First-principles data

crystal & space group & system & method & remark & result & experimental value \\
\hline
YKO$_{2}$ & P6$_{3}$/mmc & - & HSE06 & - & a-axis length 3.449 Å; lattice constant c 12.44 Å; theoretical density 4.146 g/cm^3; mean NN distance 2.423 Å; shortest interatomic contact 2.299 Å & - \\
Ir2Si & Pnma & Pt substituting for Ir (site 1 of 2), 1 in 16 & r2SCAN & - & a-axis length 5.313 Å; length of lattice vector b 3.988 Å; lattice constant c 7.650 Å; average distance from the impurity site to the 13 nearest atoms 2.769 Å; per-atom volume change ΔV/V$_{0}$ 0.451 % & - \\
Tl$_{2}$ScRbI$_{6}$ & R3 & - & r2SCAN & - & a-axis length 8.581 Å; lattice constant c 21.98 Å & - \\
Mo$_{3}$Ta$_{5}$ & I4mm & - & r2SCAN & - & a-axis length 4.554 Å; lattice constant c 13.12 Å & - \\
beta-triuranium octoxide & - & - & PBEsol & - & a-axis length 6.977 Å; length of lattice vector b 11.46 Å; lattice constant c 8.258 Å & a = 7.069, b = 11.445, c = 8.303 Å (diffraction, on the paper's own axes) \\
RhMn$_{3}$La$_{2}$P$_{4}$ & P$\bar{4}$m2 & Mn-site Cu (site 3 of 3), 1 in 9 & r2SCAN & doubtful: the cells may be in different spin or electronic states, so their differences needn't come from the stated change & a-axis length 3.946 Å; lattice constant c 11.52 Å; average distance from the impurity site to the 4 nearest atoms 2.345 Å; per-atom volume change ΔV/V$_{0}$ 8.316 % & - \\
Tl$_{5}$Nb$_{2}$S$_{4}$Br$_{9}$ & C2/m & Tl-site Pb (6-fold site), 1 in 10 & r2SCAN & - & a-axis length 12.37 Å; length of lattice vector b 16.36 Å; lattice constant c 7.284 Å; average distance from the impurity site to the 6 nearest atoms 3.077 Å; per-atom volume change ΔV/V$_{0}$ -0.293 % & - \\
TaAg$_{3}$SSe$_{3}$ & R3m & Ag-site Pb, 1 in 12 & HSE06 & - & a-axis length 9.068 Å; lattice constant c 10.91 Å; average distance from the impurity site to the 4 nearest atoms 2.994 Å; per-atom volume change ΔV/V$_{0}$ 2.505 % & - \\
PbKF$_{2}$Br & C2/c & K-site Rb, 1 in 6 & r2SCAN & - & a-axis length 6.024 Å; length of lattice vector b 13.13 Å; lattice constant c 5.798 Å; average distance from the impurity site to the 4 nearest atoms 2.747 Å; per-atom volume change ΔV/V$_{0}$ 1.204 % & - \\
Cd4HgS2Se3 & P1 & - & HSE06 & - & a-axis length 4.276 Å; length of lattice vector b 6.043 Å; lattice constant c 11.32 Å & - \\
ferroelectric lithium niobate & - & Li-site B, 1 in 8 & r2SCAN & - & a-axis length 5.076 Å; lattice constant c 14.02 Å; average distance from the impurity site to the 6 nearest atoms 2.158 Å; per-atom volume change ΔV/V$_{0}$ -1.466 % & - \\
Sn2Si6C7Ge & Cm & - & r2SCAN & - & a-axis length 22.43 Å; length of lattice vector b 3.276 Å; lattice constant c 5.748 Å & - \\
Sn$_{3}$Si$_{3}$C$_{4}$Ge$_{2}$ & Cm & - & r2SCAN & - & a-axis length 6.188 Å; length of lattice vector b 10.70 Å; lattice constant c 6.309 Å; theoretical density 5.314 g/cm^3; mean NN distance 2.057 Å; β (conventional cell) 108.6 degrees & - \\
InSb$_{2}$Se & P$\bar{1}$ & - & HSE06 & - & a-axis length 4.120 Å; length of lattice vector b 7.481 Å; lattice constant c 9.314 Å; theoretical density 5.200 g/cm^3; mean NN distance 2.747 Å; shortest interatomic contact 2.669 Å & - \\
VMgF$_{6}$ & R$\bar{3}$ & F-site O, 1 in 24 & r2SCAN & - & a-axis length 5.116 Å; lattice constant c 13.30 Å; average distance from the impurity site to the 2 nearest atoms 1.867 Å; per-atom volume change ΔV/V$_{0}$ 0.099 % & - \\
Nb2Fe & I4/mcm & Mn substituting for Fe, 1 in 8 & r2SCAN & - & a-axis length 6.003 Å; lattice constant c 5.189 Å; average distance from the impurity site to the 10 nearest atoms 2.600 Å; per-atom volume change ΔV/V$_{0}$ 0.265 % & - \\
ScGeO & P4/nmm & O-site N, 1 in 8 & r2SCAN & - & a-axis length 3.721 Å; lattice constant c 6.893 Å; average distance from the impurity site to the 4 nearest atoms 2.044 Å; per-atom volume change ΔV/V$_{0}$ 1.744 % & - \\
Zn$_{3}$Mg$_{2}$Se$_{5}$ & I$\bar{4}$m2 & - & HSE06 & - & a-axis length 4.095 Å; lattice constant c 29.12 Å; theoretical density 4.349 g/cm^3; mean NN distance 2.497 Å; shortest interatomic contact 2.480 Å & - \\
hexagonal FeGe & P6/mmm & - & PBEsol & - & a-axis length 4.902 Å; lattice constant c 3.973 Å; theoretical density 7.742 g/cm^3; mean NN distance 2.441 Å; mean interatomic distance between germanium and its 6 nearest neighbouring atoms 2.443 Å & a = 4.995, c = 4.053 Å (hexagonal B35 (CoSn-type) kagome, undistorted 1x1x1, single crystal, 300 K, single-crystal X-ray diffraction) \\
TiNb2Mo5 & I4/mmm & - & r2SCAN & - & a-axis length 6.372 Å; lattice constant c 6.370 Å; theoretical density 9.161 g/cm^3; mean NN distance 2.759 Å; mean interatomic distance between niobium and its 8 nearest neighbouring atoms 2.759 Å & - \\
Ni$_{3}$Mo & P6$_{3}$/mmc & Mo-site Re, 1 in 6 & r2SCAN & - & a-axis length 5.032 Å; lattice constant c 4.215 Å; average distance from the impurity site to the 12 nearest atoms 2.527 Å; per-atom volume change ΔV/V$_{0}$ -0.243 % & - \\
zinc tantalate (ZnTa$_{2}$O$_{6}$) & P4$_{2}$/mnm & Zn-site Ru, 1 in 4 & HSE06 & - & a-axis length 4.770 Å; lattice constant c 9.106 Å; average distance from the impurity site to the 6 nearest atoms 2.111 Å; per-atom volume change ΔV/V$_{0}$ 0.148 % & - \\
Sr3Pd7Si2 & C2/m & Ga substituting for Si, 1 in 6 & r2SCAN & - & a-axis length 9.893 Å; length of lattice vector b 5.715 Å; lattice constant c 8.846 Å; average distance from the impurity site to the 6 nearest atoms 2.494 Å; per-atom volume change ΔV/V$_{0}$ 0.113 % & - \\
carbon (C) & Fd$\bar{3}$m & - & r2SCAN & - & a-axis length 3.560 Å & a = 3.567 Å (diamond, 298 K, natural specimen, X-ray diffraction) \\
Ti3VCN3 & R3m & P substituting for N (site 2 of 3), 1 in 12 & r2SCAN & - & a-axis length 3.017 Å; lattice constant c 29.59 Å; average distance from the impurity site to the 6 nearest atoms 2.314 Å; per-atom volume change ΔV/V$_{0}$ 3.665 % & - \\
CuKFCl$_{2}$ & I4/mcm & Cl-site Br, 1 in 12 & r2SCAN & - & a-axis length 7.194 Å; lattice constant c 7.766 Å; average distance from the dopant site to its nearest neighbor 2.378 Å; per-atom volume change ΔV/V$_{0}$ 1.355 % & - \\
sodium manganese trichloride (NaMnCl$_{3}$) & R$\bar{3}$ & - & PBEsol & - & a-axis length 6.529 Å; lattice constant c 18.53 Å & a = 6.591, c = 18.627 Å (ilmenite type, single crystal, single-crystal X-ray diffraction) \\
VS & P-6m2 & - & r2SCAN & - & a-axis length 3.142 Å; lattice constant c 3.071 Å & - \\
Al$_{2}$GaY$_{8}$ & P$\bar{1}$ & - & r2SCAN & - & a-axis length 5.048 Å; length of lattice vector b 6.720 Å; lattice constant c 9.764 Å & - \\
indium niobate (InNbO$_{4}$) & P2/c & In-site Cu, 25% Cu & HSE06 & - & a-axis length 4.771 Å; length of lattice vector b 5.731 Å; lattice constant c 5.103 Å; average distance from the impurity site to the 6 nearest atoms 2.035 Å; per-atom volume change ΔV/V$_{0}$ -3.204 % & - \\
vanadium nitride (VN) & I4$_{1}$md & vanadium-site Pb, 1 in 18 & r2SCAN & - & a-axis length 2.708 Å; lattice constant c 9.631 Å; average distance from the impurity site to the 6 nearest atoms 2.273 Å; per-atom volume change ΔV/V$_{0}$ 4.120 % & - \\
MgV2O4 & Imma & Al substituting for Mg, 1 in 4 & r2SCAN & - & a-axis length 5.818 Å; length of lattice vector b 5.921 Å; lattice constant c 8.490 Å; average distance from the impurity site to the 6 nearest atoms 1.927 Å; per-atom volume change ΔV/V$_{0}$ -0.453 % & - \\